First-principles data

When alpha-MgPd<sub>3</sub> is calculated with DFT (PBE), the density of states within about 0.2 eV of the Fermi energy is 0.895 states/eV per atom.

When Cd<sub>2</sub>Nb in No. 70 is calculated with DFT (PBEsol), the ΔH<sub>f</sub> is 0.39 eV per atom.

When Cs2Cd3N2Se in P6/mmm is calculated with DFT (PBE), the ΔH<sub>f</sub> is 0.15 eV per atom.

When Co<sub>2</sub>Se<sub>2</sub>Tl in No. 139 is calculated with SevenNet-l3i5 (machine-learned potential), the volume per atom is 20.5 Å³/atom. When it is measured, the volume is 19.73 Å³/atom (diffraction).

We ran MACE-MPA-0 (machine-learned potential) on Fe<sub>3</sub>Ge in No. 221 and found that its G<sub>H</sub> is 62.75 GPa, its Hill-averaged Young's modulus is 167.7 GPa, its elastic constant C<sub>11</sub> is 205.8 GPa, its elastic constant C<sub>12</sub> is 152.8 GPa, its elastic constant C<sub>44</sub> is 110.3 GPa and its Hill-averaged Poisson ratio is 0.336.

We ran DFT (PBEsol) on AlAs<sub>2</sub>Ga in No. 160 (-0.8% biaxial strain in the (0001) plane) (remark: without LO-TO splitting) and found that its highest-frequency Γ mode without LO–TO splitting is 373 cm^-1.

When a sheet of SnGeSSe3 is calculated with DFT (PBEsol), the calculated bandgap energy is 0.30 eV.

When alpha-V2O5 in Pmmn (-1.2% biaxial strain in the (001) plane) is calculated with DFT (PBEsol), the m<sub>e</sub>* is 2.79 mₑ.

When a 2D sheet of BiSbSe<sub>3</sub> (+1.2% biaxial strain in its plane) is calculated with DFT-LDA (remark: doubtful), the E<sub>vac</sub> − E<sub>CBM</sub> is 5.46 eV.

When ZrSi3C2Ge2 in Cmm2 is calculated with DFT (PBE), the volume per atom is 16.5 Å³/atom.

When Re<sub>2</sub>SSe<sub>3</sub> in No. 156 is calculated with vdW-DF-cx, the density of states within about 0.2 eV of the Fermi energy is 0.728 states/eV per atom.

We ran DFT (PBEsol) on AgAuCl2 in R-3m and found that its ΔH<sub>f</sub> is -0.10 eV per atom.

When FePV in No. 216 is calculated with DFT (PBEsol), the G<sub>H</sub> is 117.5 GPa, the Hill-averaged Young's modulus is 301.7 GPa, the elastic constant C<sub>11</sub> is 372.4 GPa, the elastic constant C<sub>12</sub> is 162.1 GPa and the elastic constant C<sub>44</sub> is 126.6 GPa.

When bcc elemental antimony is calculated with r2SCAN meta-GGA, the v<sub>t</sub> (polycrystal) is 1.778 km s⁻¹ and the θ<sub>D</sub> from the mean sound velocity is 198.3 K. In experiments on Sb (R-3m), the Debye temperature is 200 K (calorimetric, heat capacity Debye fit). In experiments on Sb (α-As type, R-3m), the transverse speed of sound is 1800 m/s, or 1.8 km/s.

When NbS<sub>2</sub>Se<sub>6</sub>W<sub>3</sub> in No. 8 (+1.6% biaxial strain in the (001) plane) is calculated with PBE+D3(BJ), the E<sub>strain</sub> is 3.879 meV atom⁻¹ and the mean in-plane stress (negative in compression) is 1.924 GPa.

We ran DFT-LDA on barium ferroniobate in No. 123 (at 7.5 GPa) and found that its density of states within about 0.2 eV of the Fermi energy is 0.272 states/eV per atom, its spin polarization near the Fermi level is -36.10 % and its maximum site-projected spin moment is 3.120 Bohr magnetons.

We ran HSE03 on a 2D sheet of HfS<sub>2</sub>Se<sub>2</sub>Zr and found that its VBM depth below vacuum is 6.22 eV.

We ran revPBE+D3(BJ) on a sheet of BSb and found that its calculated minimum direct band gap is 0.351 eV.

When cubic potassium metatantalate (+2.4% biaxial strain in the (111) plane) is calculated with revPBE (remark: doubtful: the result may have an error that comes from the set-up or the analysis), the m<sub>e</sub>* is 0.41 mₑ. In the lab, unstrained KTaO3 (perovskite, Pm-3m) shows an electron mass of 0.69 m_e.

We ran DFT (PBEsol) on InAlP2 in P-4m2 (-1% uniaxial strain along [001]) (remark: without LO-TO splitting) and found that its highest-frequency Γ mode without LO–TO splitting is 415 cm^-1.

When δ-Al<sub>3</sub>Ni<sub>2</sub> is calculated with DFT (PBEsol), the crystallographic density D<sub>x</sub> is 4.880 g/cc, the ⟨d<sub>NN</sub>⟩ is 2.420 Å, the lattice constant a is 4.001 Å, the unit-cell parameter c is 4.869 Å and the mean distance between the Al site and its first-shell neighbors is 2.605 Å. In experiments on it, the density is 4.787 g/cm³ (X-ray) and a = 4.04 Å (δ, hP5).

When Se<sub>4</sub>SnZr in No. 74 is calculated with MACE-MPA-0 (machine-learned potential), the volume per atom is 28.2 Å³/atom.

When 10H-zinc monosulfide (+3% biaxial strain in the (10-10) plane) is calculated with Stillinger-Weber (force field), the volume per atom is 20.3 Å³/atom. Experimentally, unstrained ZnS (10-layer polytype, P63mc) has a volume of 19.76 Å³/atom (diffraction).

We ran DFT (PBEsol) on MgPbS<sub>2</sub> in No. 156 and found that its volume per atom is 21.5 Å³/atom.

We ran MS2 on GeO<sub>8</sub>Sn<sub>3</sub> in No. 12 (-4.5% uniaxial strain along [100], other dimensions held) and found that its calculated bandgap energy is 1.43 eV.

We ran DFT (PBE) on BiMn2InO6 in R3 and found that its maximum site-projected spin moment is 3.942 Bohr magnetons.

We ran WC on fcc cobalt monohydride and found that its net magnetization is 0.57 μ_B/atom.

When MgPb<sub>2</sub>S<sub>2</sub>Se in No. 156 (on the lattice of MgCd2S2Se) is calculated with DFT (PBEsol), the calculated minimum direct band gap is 0.475 eV.

When GaAl3PAs3 in Cm (-0.8% uniaxial strain along [010]) is calculated with PBE0@PBE, the calculated bandgap energy is 2.69 eV.

We ran DFT-LDA on GeSiTa in No. 99 (on the lattice of WGeSi) and found that its calculated bandgap energy is 0.00 eV. Experiment gives unstrained GeSiTa (phase not stated) a band gap of 0 eV (metallic, no gap).

When WO2 in R3m is calculated with rVV10, the calculated bandgap energy is 0.95 eV.

We ran DFT-LDA on a 2D sheet of cadmium diiodide (+3% biaxial strain in its plane) and found that its VBM depth below vacuum is 6.58 eV.